First-principles data

With PBE+D3(BJ), we obtain for BiIn2SbTe6 in No. 160 (+2% biaxial strain parallel to (001)) (remark: doubtful: the gap is so narrow that the bands may be crossed or inverted) a calculated direct band gap of 0.106 eV. Calculations on HfMoO5 (hafnium molybdenum oxide) in No. 6 with HSE06@PBE yield a calculated direct band gap of 2.600 eV. Calculations on KScSTe in R3m (+1.5% uniaxial strain along [11-20]) with PBE yield a calculated direct band gap of 1.249 eV. With PBEsol, we obtain for ordered Ge0.5Si0.5C in No. 160 a calculated direct band gap of 2.627 eV. With HSEsol, we obtain for LiC (lithium carbide) in No. 71 a calculated direct band gap of 4.681 eV. Calculations on In2GaAlO6 (indium gallium aluminum oxide) in No. 8 (+1% biaxial strain parallel to (001)) with r2SCAN yield a calculated direct band gap of 2.166 eV. With HSE06@PBE, we obtain for HgZn3S2Se2 in P3m1 a calculated direct band gap of 1.779 eV. With HSE06@PBE, we obtain for Ca2BiCl (calcium bismuth chloride) in No. 156 a calculated direct band gap of 1.475 eV. With GW (G0W0@PBE), we obtain for Hf2ZrTiO8 (hafnium zirconium titanium oxide) in No. 115 a calculated direct band gap of 4.390 eV. With r2SCANh, we obtain for A-type yttrium oxide in No. 164 a calculated direct band gap of 6.135 eV. As measured, Y2O3 (Ia-3) has a band gap of 5.6 eV (approximate value). Calculations on PbSnO3 (lead metastannate) in No. 99 with HSE06 yield a calculated direct band gap of 3.203 eV. As measured, PbSnO3 (Fd-3m) has a band gap of 2.8 eV (powder, UV-vis diffuse reflectance). With r2SCAN, we obtain for ordered Ge0.5Si2.5N4 in No. 6 (uniaxial strain ∥ [010]: -1%) a calculated direct band gap of 4.867 eV. Calculations on InF3 in Pm-3m (-1% biaxial strain in the (110) plane) with PBE yield a calculated direct band gap of 4.109 eV. Experiment gives unstrained InF3 (R-3c) a band gap of 8.2 eV. Calculations on kalsilite (KAlSiO4) in No. 173 with HSE06@PBE yield a calculated direct band gap of 6.410 eV. Calculations on LaTa3O9 (lanthanum tantalum oxide) in No. 12 (uniaxial strain ∥ [001]: -0.8%) with PBE yield a calculated direct band gap of 2.472 eV. With HSEsol, we obtain for BaPbTiO4 (barium lead titanium oxide) in No. 107 a calculated direct band gap of 3.402 eV. With PBE+D3(BJ), we obtain for WSTe in No. 160 (+1% biaxial strain parallel to (0001)) a calculated direct band gap of 1.468 eV. With RPBE, we obtain for TaSbV2O10 in No. 75 (-0.8% biaxial strain parallel to (001)) a calculated direct band gap of 2.126 eV. Calculations on Cd3Se2Te in No. 36 (uniaxial strain ∥ [100]: -1.2%) with HSE06@PBE yield a calculated direct band gap of 1.426 eV. With WC, we obtain for Rb4SnO4 (rubidium tin oxide) in No. 2 (uniaxial strain ∥ [100]: +1%) a calculated direct band gap of 2.345 eV. Calculations on PbSe2O5 (lead diselenite) in No. 14 with HSE06@PBE yield a calculated direct band gap of 4.557 eV. Calculations on ZnTe (zinc telluride) in No. 216 with PBEsol yield a calculated direct band gap of 1.234 eV. As measured, it has a band gap of 2.2 eV (cubic, 298 K). Calculations on ordered Mg0.5Zn0.5O in No. 166 (+2.4% (0001) biaxial strain, out-of-plane dimension fixed) with PBE yield a calculated direct band gap of 2.697 eV. As measured, Mg0.5Zn0.5O (alloy, P63mc) has a band gap of 4.5 eV (film). With rev-vdW-DF2, we obtain for HfO2 in Pca21 (+0.8% uniaxial strain along [010]) a calculated direct band gap of 4.616 eV. As measured, unstrained HfO2 (monoclinic, P21/c) has a smallest direct gap of 5.61 eV (powder, 300 K, diffuse reflectance). With HSE06@PBE, we obtain for zinc blende gallium antimonide in No. 216 a calculated direct band gap of 0.965 eV. In the lab, GaSb (F-43m) shows a band gap of 0.72 eV (sphalerite, at Γ). Calculations on In2Ga3Al3N8 (indium gallium aluminum nitride) in No. 6 (-0.5% biaxial strain parallel to (100)) with LDA yield a calculated direct band gap of 1.615 eV. Calculations on Cu2InGaO4 (copper indium gallium oxide) in No. 164 (uniaxial strain ∥ [0001]: +2%) with GW (G0W0@PBEsol) yield a calculated direct band gap of 2.115 eV. Calculations on Sr2AlTaO6 in C2/m (+1.5% uniaxial strain along [010]) with HSEsol yield a calculated direct band gap of 5.035 eV. With LAK, we obtain for beta-K2Hg3Ge2S8 a calculated direct band gap of 2.551 eV. With HSE06@PBE, we obtain for CdZn2S3 (cadmium zinc sulfide) in No. 44 (+0.5% biaxial strain parallel to (100)) a calculated direct band gap of 2.509 eV. With WC, we obtain for diamond (carbon) a calculated direct band gap of 5.604 eV. When C (Fd-3m) is measured, the smallest direct gap is 7.3 eV (diamond, Γ25'v to Γ15c). With HSE03, we obtain for HfSiO4 (hafnium silicate) in No. 65 a calculated direct band gap of 3.266 eV.